First-principles data

α-VIr [Cmmm] by revPBE+D3 => a 5.733 Å, b-axis lattice constant 6.645 Å, unit cell dimension c 2.769 Å [expt.: a = 5.791, b = 6.756, c = 2.796 Å (diffraction, on the paper's own axes)]
delafossite copper indium oxide [R-3m, No. 166] by HSE06 => mean atomic volume 13.7 A^3/atom [expt.: volume = 13.60 Å³/atom (diffraction)]
cubic perovskite potassium tantalate by B3LYP => a 4.017 Å [expt.: a = 3.99 Å (cubic perovskite, 298 K)]
lithium thiogermanate [Pnma, No. 62] by RPBE => formation energy per atom -1.03 eV/atom
ferroelectric sodium nitrite by rev-vdW-DF2 => formation energy per atom -0.97 eV/atom [expt.: formation enthalpy = -359 kJ/mol (rhombic, 298 K)]
zinc-blende GaSb [F-43m] by rev-vdW-DF2 => calculated E_gap 0.00 eV [expt.: band gap = 0.7 eV (sphalerite)]
thortveitite-type manganese pyrophosphate [C2/m, No. 12] by LDA (remark: of the electrons alone, at long wavelengths) => n 1.93, n_max − n_min 0.0795 [expt.: refractive index = 1.695 (at 589 nm)]
Ti3O5(OH)2 [C2/m] by HSE06 => formation energy per atom -2.60 eV/atom
hemimorphite (Zn4Si2O7(OH)2·H2O) by HSE06 => calculated E_gap 5.20 eV
Cu12 S13 Sb4 [I-43m, No. 217] by MS2 => mean atomic volume 18.7 A^3/atom [expt.: volume = 19.00 Å³/atom (295 K, diffraction)]
cubic silicon nitride by HSE06 => mean atomic volume 8.2 A^3/atom [expt.: Si3N4 (P63/m): volume = 10.39 Å³/atom (200 K, diffraction)]
B1 Bi3 O9 Te1 [P6_3, No. 173] by vdW-DF-cx => calculated E_gap 2.68 eV